Fe3O4 [Fd-3m] was studied in PET-OMat-S (machine-learned potential) (remark: not the ground state), where its V/N equals 11 Å³ per atom. When it is measured, the volume is 10.53 Å³/atom (8 K, diffraction).

ZnMgO2 [Pmn2_1] was studied in HSE06@PBE, where its computed bandgap equals 3.5 eV. In the lab, Mg0.5Zn0.5O (alloy) shows a band gap of 4.5 eV (film).

Pb2SSe [R-3m] ([1-100]–[0001] shear strain: +3%) was studied in DFT-PBE, where its average nearest-neighbor distance equals 2.993 Å, its smallest first-neighbour distance of selenium equals 3.053 Å and its maximum first-shell bond length around selenium equals 3.116 Å.

alpha-caesium lead triiodide [Pm-3m] (pressure: 0.5 GPa) was studied in DFT (LDA) (remark: without LO-TO splitting), where its highest-frequency Γ mode without LO–TO splitting equals 111 cm^-1.

HfCd2GeO6 [R3] (pressure: 4 GPa) was studied in LAK, where its computed bandgap equals 3.1 eV.

Ti3ZrSi2Ge2 [Pm] (pressure: 8 GPa) was studied in CHGNet 0.3.0 (machine-learned potential), where its V/N equals 15 Å³ per atom.

Ge2Si5C5 [P3m1] was studied in rev-vdW-DF2, where its V/N equals 13 Å³ per atom.

TaNb4C2N3 [P-6m2] was studied in PET-OMat-S (machine-learned potential), where its elastic stiffness c44 equals 145.3 GPa.

Within SevenNet-0+D3(BJ) (machine-learned potential), orthorhombic Ca2Si [Pnma] (-1% uniaxial strain along [010]) is found to have a V/N of 26 Å³ per atom.

Within PET-OMat-S (machine-learned potential), Cr2WMoN4 [Cm] (+2.4% biaxial strain in the (100) plane) is found to have a V/N of 10 Å³ per atom.

Within r²SCAN+D3(BJ), ZnSnO2 [P4mm] is found to have a density of 5.347 g/cm³, an average nearest-neighbor distance of 2.049 Å, a lattice parameter a of 3.831 Å, a unit cell dimension c of 4.572 Å and a mean bond length between the Zn site and its 4 nearest neighbours of 1.998 Å.

lithium metagallate (LiGaO2) [P4/mmm] was studied in PBEsol+D3(BJ), where its lowest optical-branch frequency at the BZ center (negative for an imaginary mode) equals 152.1 cm^-1.

AlGa2As3 [I-4m2] (+3% strain along [110], no Poisson relaxation) was studied in GFN1-xTB (tight binding), where its E_strain equals 5.248 meV/atom and its uniaxial tensile stress (negative in compression) equals 2.353 GPa.

Mo3W2TaC6 [P3m1] was studied in LDA (VWN), where its N(E) within ~0.4 eV of E_F equals 0.288 states/eV per atom.

Within DFT-PBE, AlGaAs2 [P3m1] is found to have a V/N of 24 Å³ per atom.

AlMg [Fd-3m] was studied in DFT (LDA), where its N(E) within ~0.4 eV of E_F equals 0.465 states/eV per atom.